Within AM05, BrClCoH$_4$O$_2$ (#8) (AFM stacking of FM (110) layers) is found to have a largest local spin magnetic moment μ$_{spin}$ of 2.424 μ_B. CoF$_4$Mg (#65) was studied in LAK, where its largest local spin magnetic moment μ$_{spin}$ equals 2.787 μ_B. When CrSBr (Pmmn) is measured, the ordered moment is 3.09 μB (for Cr, at 1.8 K, by neutron diffraction, on a powder). Within DFT-PBEsol, CrSBr (Pmmn) is found to have a largest local spin magnetic moment μ$_{spin}$ of 2.735 μ_B. Within PBE+U, F$_{11}$MnNaZr$_2$ (#12) is found to have a largest local spin magnetic moment μ$_{spin}$ of 4.690 μ_B. Within DFT-PBEsol, Gd$_2$O$_2$Te (#139) is found to have a largest local spin magnetic moment μ$_{spin}$ of 6.772 μ_B. Sr3ZrRuO7 (I4mm) was studied in hybrid DFT (HSE06), where its largest local spin magnetic moment μ$_{spin}$ equals 1.217 μ_B. Experimentally, Mn2O7V2 (alpha, triclinic, P-1) has an ordered moment of 5.19 μB (single crystal, for Mn, 4 K, single-crystal neutron diffraction refinement). Within B3LYP, beta-Mn$_2$O$_7$V$_2$ (#12) is found to have a largest local spin magnetic moment μ$_{spin}$ of 4.429 μ_B. C$_2$Ir$_5$Mn$_3$ (#38) was studied in DFT-PBE, where its largest local spin magnetic moment μ$_{spin}$ equals 4.020 μ_B. MnNiO2 (C2/m) was studied in DFT-PBEsol, where its largest local spin magnetic moment μ$_{spin}$ equals 4.055 μ_B. Cd2MnFeF10 (P21/c) was studied in PBE+U, where its largest local spin magnetic moment μ$_{spin}$ equals 4.420 μ_B. Within DFT (r2SCAN), MnNa$_2$O$_8$P$_2$ (#100) is found to have a largest local spin magnetic moment μ$_{spin}$ of 2.530 μ_B. Within DFT-PBE, GdAgS2 (R3m) (-3.6% biaxial strain in the (0001) plane) is found to have a largest local spin magnetic moment μ$_{spin}$ of 6.775 μ_B, an E$_{strain}$ of 18.58 meV atom⁻¹ and a half-trace of the in-plane stress tensor (compression negative) of -3.219 GPa. Within DFT (r2SCAN), HgO$_8$V$_3$Y (#36) is found to have a largest local spin magnetic moment μ$_{spin}$ of 1.750 μ_B. Ca2LaRuO6 (No. 148) (in the unit cell of Sr2LaRuO6) was studied in DFT (r2SCAN), where its largest local spin magnetic moment μ$_{spin}$ equals 2.123 μ_B. Within DFT (r2SCAN), O$_8$S$_2$VY (#39) is found to have a largest local spin magnetic moment μ$_{spin}$ of 0.000 μ_B. Eu3GaO (Pm-3m) (+1.5% uniaxial strain along [111]) was studied in DFT-PBE, where its largest local spin magnetic moment μ$_{spin}$ equals 6.595 μ_B, its E$_{strain}$ equals 1.115 meV atom⁻¹ and its σ$_{uniaxial}$ (tensile > 0) equals 1.081 GPa. Within DFT-PBE, CCr$_2$Nb$_2$Ni$_2$ (#119) is found to have a largest local spin magnetic moment μ$_{spin}$ of 1.100 μ_B. When unstrained FeLiO4P (olivine, Pnma) is measured, the ordered moment is 3.93 μB (single crystal, for Fe, 10 K, single-crystal neutron diffraction). α-FeLiO$_4$P (+1% biaxial strain parallel to (001)) was studied in DFT-PBEsol, where its largest local spin magnetic moment μ$_{spin}$ equals 3.587 μ_B, its E$_{strain}$ equals 1.033 meV atom⁻¹ and its half-trace of the in-plane stress tensor (compression negative) equals 2.014 GPa. NaAsVO4 (R-3, No. 148) was studied in DFT (r2SCAN), where its largest local spin magnetic moment μ$_{spin}$ equals 2.490 μ_B. In the lab, Ba2NiO6W (Fm-3m) shows an ordered moment of 2.3 μB (perovskite, for Ni, neutron diffraction). double perovskite Ba$_2$NiO$_6$W was studied in DFT (r2SCAN), where its largest local spin magnetic moment μ$_{spin}$ equals 1.700 μ_B. Within DFT-PBE, HfMn$_2$O$_6$Ti (#146) (+1% biaxial strain parallel to (0001)) is found to have a largest local spin magnetic moment μ$_{spin}$ of 3.787 μ_B. Within PBE+U, Cr$_4$F$_6$Mg$_3$O$_6$ (#217) is found to have a largest local spin magnetic moment μ$_{spin}$ of 3.030 μ_B. Within DFT (r2SCAN), F$_{12}$Ni$_3$Rb$_4$Sr (#166) is found to have a largest local spin magnetic moment μ$_{spin}$ of 1.750 μ_B. In experiments on unstrained CdCr2S4 (normal cubic spinel, Fd-3m), the ordered moment is 3 μB (single crystal, for Cr, 2 K, SQUID magnetometry). spinel CdCr2S4 (Fd-3m) (+1% biaxial strain in the (001) plane) was studied in DFT (r2SCAN), where its largest local spin magnetic moment μ$_{spin}$ equals 2.809 μ_B, its E$_{strain}$ equals 1.206 meV atom⁻¹ and its half-trace of the in-plane stress tensor (compression negative) equals 0.991 GPa. Within PBE+U, As$_2$FeO$_8$Sr$_2$ (#12) is found to have a largest local spin magnetic moment μ$_{spin}$ of 3.750 μ_B. Within DFT-PBEsol, Ga$_2$MnO$_6$Pb (#148) (under 3 GPa pressure) is found to have a largest local spin magnetic moment μ$_{spin}$ of 2.690 μ_B. Within DFT (r2SCAN), K2Mn9O19 (C2/m) is found to have a largest local spin magnetic moment μ$_{spin}$ of 3.150 μ_B. cubic CoLaO$_3$ (under 7.5 GPa pressure) was studied in r²SCAN+rVV10 (remark: doubtful), where its largest local spin magnetic moment μ$_{spin}$ equals 1.489 μ_B. Within DFT (r2SCAN), CoF$_7$HfRb (#63) is found to have a largest local spin magnetic moment μ$_{spin}$ of 2.770 μ_B. Within PBE+U, Gd$_2$MgSi$_2$ (#127) is found to have a largest local spin magnetic moment μ$_{spin}$ of 6.940 μ_B. EuMg2Sb2 (P-3m1) (at 6 GPa) was studied in LDA+U, where its largest local spin magnetic moment μ$_{spin}$ equals 6.750 μ_B. Cd$_3$Pr (#166) was studied in DFT (LDA), where its largest local spin magnetic moment μ$_{spin}$ equals 2.211 μ_B.